Within PBEsol, ScRuSi in P-62m is found to have a ρ$_{ph}$(300 K) in the ab plane of 273.1 micro-ohm cm, a phonon-induced electrical resistivity in the c direction at 300 K of 39.99 micro-ohm cm, an electron-phonon coupling constant λ of 0.367 and an average distance an electron travels between collisions at 300 K of 3.378 nm.

In experiments on unstrained Au (Fm-3m), the resistivity is 2.21 μΩ cm (at 293 K) and the electron–phonon coupling constant is 0.13 (femtosecond pump-probe reflectivity). In experiments on unstrained Au (fcc, Fm-3m), the resistivity is 2.35 μΩ cm (293 K). cubic Au (gold) in #225 (-1.5% [001] uniaxial strain) was studied in r²SCAN (remark: doubtful: the k-mesh, or the interpolation on it, may be too coarse), where its ρ$_{ph}$(300 K) in the ab plane equals 2.896 micro-ohm cm, its phonon-induced electrical resistivity in the c direction at 300 K equals 2.865 micro-ohm cm, its electron-phonon coupling constant λ equals 0.211 and its average distance an electron travels between collisions at 300 K equals 30.62 nm.